First-principles data

We ran r2SCAN meta-GGA on rutile NiF₂ (P4₂/mnm, tetragonal) and found that its spin moment per Ni atom is 1.71 μB. Experiment gives it an ordered moment of 2 μB (rutile, for Ni). When Ni2P (P-62m) is calculated with DFT (PBEsol), the spin moment per Ni atom is 0.00 μB. When alpha-NiS (P6₃/mmc, hexagonal) is calculated with r2SCAN meta-GGA, the spin moment per Ni atom is 1.22 μB. When it is measured, the ordered moment is 1.5 μB (for Ni, just below the first-order magnetic transition). When hexagonal Nd₃Ni₁₃B₂ (neodymium nickel boride) (P6/mmm, hexagonal) is calculated with PBE+D3 (remark: 4f moments left out), the spin moment per Ni atom is 0.28 μB. When cubic Ni₃S₄ (nickel sulfide) (Fd-3m, cubic) is calculated with HSE06 hybrid DFT, the spin moment per Ni atom is 1.42 μB. When heazlewoodite (Ni₃S₂) is calculated with DFT (PBEsol), the spin moment per Ni atom is 0.00 μB. When inverse spinel NiFe2O4 (Imma) is calculated with DFT (PBE), the spin moment per Ni atom is 1.39 μB and the spin moment per Fe atom is 3.53 μB. As measured, NiFe2O4 (Fd-3m) has an ordered moment of 2.22 μB (for Ni, octahedral site, neutron diffraction). As measured, NiFe2O4 (inverse spinel, Fd-3m) has an ordered moment of 4.86 μB (for Fe, tetrahedral A site, neutron diffraction). We ran RPBE on hexagonal Ni₂Mo₃O₈ (nickel molybdenum oxide) (P6₃mc, hexagonal) and found that its spin moment per Ni atom is 1.51 μB. Experiment gives it an ordered moment of 1.47 μB (hexagonal, polar honeycomb M2Mo3O8 type, single crystal, for Ni, 2 K, single-crystal neutron diffraction). When hexagonal Yb₂Ni₁₂P₇ (ytterbium nickel phosphide) (P-6, hexagonal) is calculated with PBE0, the spin moment per Ni atom is 0.00 μB. When austenitic Ni₂MnGa is calculated with r2SCAN meta-GGA, the spin moment per Ni atom is 0.56 μB and the spin moment per Mn atom is 3.65 μB. When Ni2MnGa (Fm-3m) is measured, the ordered moment is 0.24 μB (L2_1, for Ni, extrapolated to 0 K, polarised neutron scattering) and the ordered moment is 3.86 μB (L2_1, for Mn). When olivine LiNiPO₄ is calculated with LAK, the spin moment per Ni atom is 1.72 μB. As measured, LiNiPO4 (Pnma) has an ordered moment of 2.2 μB (for Ni, give or take 0.2, at 5 K, by neutron diffraction, on a single crystal). When La4Ni3O10 (Cmce) is calculated with vdW-DF2, the spin moment per Ni atom is 0.96 μB. When Ba2NiWO6 (Fm-3m) is calculated with r²SCAN+D3, the spin moment per Ni atom is 1.68 μB. In the lab, Ba2NiWO6 (Fm-3m) shows an ordered moment of 2.3 μB (perovskite, for Ni, neutron diffraction). When L21 Ni₂TiGa is calculated with r²SCAN+D3, the spin moment per Ni atom is 0.00 μB and the spin moment per Ti atom is 0.00 μB. When MgNi3C (Pm-3m) is calculated with r²SCANh, the spin moment per Ni atom is 0.26 μB. When ilmenite-type NiTiO₃ is calculated with r²SCAN+rVV10, the spin moment per Ni atom is 1.62 μB. Experiment gives it an ordered moment of 2.2 μB (trigonal, for Ni, 4.2 K). When 1T-NiTe₂ is calculated with rev-vdW-DF2, the spin moment per Ni atom is 0.00 μB. When CuAl2-type Zr₂Ni is calculated with DFT-LDA, the spin moment per Ni atom is 0.00 μB. We ran PBE+D3 on NiTa2O6 (P42/mnm) and found that its spin moment per Ni atom is 1.54 μB. When NiTa2O6 (P42/mnm) is measured, the ordered moment is 1.93 μB (tri-rutile, for Ni, 2 K, neutron powder diffraction). When Heusler Ni2MnSn (Fm-3m) is calculated with vdW-DF2, the spin moment per Ni atom is 0.23 μB and the spin moment per Mn atom is 3.60 μB. We ran DFT (PBEsol) on gamma′-Ni₃Al and found that its spin moment per Ni atom is 0.26 μB. Measurements on Ni3Al (Pm-3m) find an ordered moment of 0.075 μB (cubic Cu3Au type (L1_2), for Ni, magnetisation). When orthorhombic NiSO₄ (Cmcm, orthorhombic) is calculated with DFT (PBE), the spin moment per Ni atom is 1.58 μB. As measured, it has an ordered moment of 2.1 μB (orthorhombic, for Ni, 4.2 K). When Ni is calculated with HSE06 hybrid DFT, the spin moment per Ni atom is 1.03 μB. Experiment gives it an ordered moment of 0.6 μB (for Ni, reduced to saturation at 0 K). When monoclinic NiPS₃ (C2/m, monoclinic) is calculated with MS2, the spin moment per Ni atom is 1.45 μB. In the lab, it shows an ordered moment of 1.05 μB (monoclinic layered honeycomb, for Ni, quoted from earlier experiment).